Crystal & Symmetry & System & Functional & Result & measured \\
\hline
Sn2S3Se & Pmc21 & +1.2% uniaxial strain along [010] & SevenNet-l3i5+D3(BJ) (machine-learned potential) & ΔE vs. the undeformed cell 0.943 meV/atom; applied uniaxial stress (σ > 0 for tension) 1.030 GPa & - \\
Ga$_2$Al$_2$B$_3$As$_7$ & I$\bar{4}$m2, no. 119 & at a pressure of 10 GPa & DFT (PBEsol) & volume strain ε$_V$ -8.619 % & - \\
BN & P-6m2 & +3% biaxial strain in the (0001) plane & r2SCAN+rVV10 & ΔE vs. the undeformed cell 51.33 meV/atom; average in-plane stress (tensile positive) 29.66 GPa & - \\
HfZrGe$_2$O$_8$ & P2, no. 3 & - & r2SCAN meta-GGA & calculated E$_g$ (direct) 3.788 eV & - \\
ZnHfF6 & Fm-3m & on the lattice of NiHfF6 & DFT (PBE) & average nearest-neighbour interatomic distance 2.002 angstrom; average distance from the Zn site to its 6 nearest neighbors 2.027 angstrom & - \\
Ge$_3$C$_2$ & R3m, no. 160 & - & GFN1-xTB (tight binding) & density of states N(E) averaged over approximately E$_F$ ± 0.2 eV 0.223 states/eV per atom & - \\
CsCl-type AlRu & - & - & DFT (PBE) & second-order elastic constant C$_{44}$ 124.6 GPa; Hill-averaged Poisson ratio 0.277; polycrystalline longitudinal sound velocity 6.649 km s⁻¹; polycrystalline transverse sound velocity 3.694 km s⁻¹; Debye temperature (elastic) 513.3 K & Poisson's ratio = 0.28 (polycrystal, experimental column of Table 8) \\
MgAl$_2$ & Fd$\bar{3}$m, no. 227 & (001)-plane biaxial strain: -0.75% & DFT (PBE) & density of states N(E) averaged over approximately E$_F$ ± 0.2 eV 0.347 states/eV per atom; ΔE vs. the undeformed cell 0.409 meV/atom; average in-plane stress (tensile positive) -0.641 GPa & - \\
Li2TaNbO6 & R3 & - & DFT (PBE) & calculated E$_g$ (direct) 3.547 eV & - \\
Co6ZnGeC2 & P4/mmm & +1.6% biaxial strain in the (001) plane, other dimensions held & PET-OMAD-S (machine-learned potential) & ΔE vs. the undeformed cell 8.692 meV/atom; average in-plane stress (tensile positive) 8.356 GPa & - \\
LiBiO$_3$ & R$\bar{3}$c, no. 167 & (0001)-plane biaxial strain: -3% & SevenNet-l3i5 (machine-learned potential) & V/N 12.2 A^3/atom & - \\
SnGeSi$_4$ & Imm2, no. 44 & - & PET-MAD-S 1.6 (machine-learned potential) & V/N 22.8 A^3/atom & - \\